WMoS4 in Cm, sheet, 1 layer by HSE06@PBE → theoretical E_g 2.44 eV; vs measured: WMoS4 (alloy, P63/mmc): band gap = 2.2 eV (1 layer, 300 K, scanning tunnelling spectroscopy)
MoSeS, free-standing 2D crystal by GFN1-xTB (tight binding) (remark: doubtful: the cell and its end members may not have kept one structure) → enthalpy of mixing from the two-dimensional end members MoSe2 and MoS2 of the same structure type -12.24 meV per atom
OsS2 in Pnnm, (100) surface, 9.0 Å film by DFT (r2SCAN) → workfunction 4.94 eV
HgP4(010) surface in P2_1/c, film 10.4 angstroms in thickness by HSE06@PBE → ionization energy 5.23 eV
CoCu in P6_3/mmc by MEAM (force field) → volume per atom 11.6 Å3/atom
Sr2MgWO6 in I4/m, (100) surface, 8.3 Å film by SevenNet-l3i5 (machine-learned potential) → surface energy γ 1.23 J/m2
δ-WN in P-6m2, (11-20) surface, 8.5 Å film by DFT (PBEsol) → surface energy γ 2.02 J/m2
CoNi2 in P-3m1 by DFT (LDA) → DOS within ~0.2 eV of E_F 1.154 states/eV per atom, average band velocity magnitude at E_F 3.150 10⁵ m/s, spin polarization around the Fermi energy -71.01 %, maximum local spin moment 1.533 Bohr magnetons
TaWMo2 in P2/m by EAM (force field) → Hill-averaged shear modulus G_H 115.1 GPa, isotropic Young's modulus in the Voigt–Reuss–Hill (VRH) scheme 301.1 GPa, Poisson's ratio from the Hill-averaged bulk and shear moduli 0.308
In3P2Sb in P3m1 by PET-OMAD-S (machine-learned potential) (remark: without LO-TO splitting) → highest Γ-point phonon frequency 310 1/cm; vs measured: In3P2Sb (alloy, F-43m): highest zone-centre phonon = 295 cm⁻¹ (film, room-temperature Raman scattering)
Mn2NH in R-3m, neutral nitrogen-site vacancy, 28-atom supercell by DFT (PBE) → mean radial displacement of the defect's first coordination shell (positive outward) 0.014 Å, largest displacement of a host atom 0.045 Å
PbSiGe2 in P3m1, neutral lead-site vacancy (next to 4 Ge), 32-atom supercell by DFT (r2SCAN) → mean radial displacement of the defect's first coordination shell (positive outward) -0.613 Å, largest displacement of a host atom 0.783 Å
CoAuAs2S2 in P2_1 by DFT (PBE) → min. optical phonon freq. at Γ (imag. as negative) 73.26 1/cm
CdZnGa4O8 in F-43m by LAK (remark: doubtful: it includes the strain energy of another functional's geometry) → formation enthalpy -2.04 eV per atom
hexagonal Y2O2S by HSE06@PBE → theoretical lowest direct band-gap energy E_dir 4.387 eV
Sb4SSeTe4 in Pm by HSE06@PBE → theoretical lowest direct band-gap energy E_dir 0.577 eV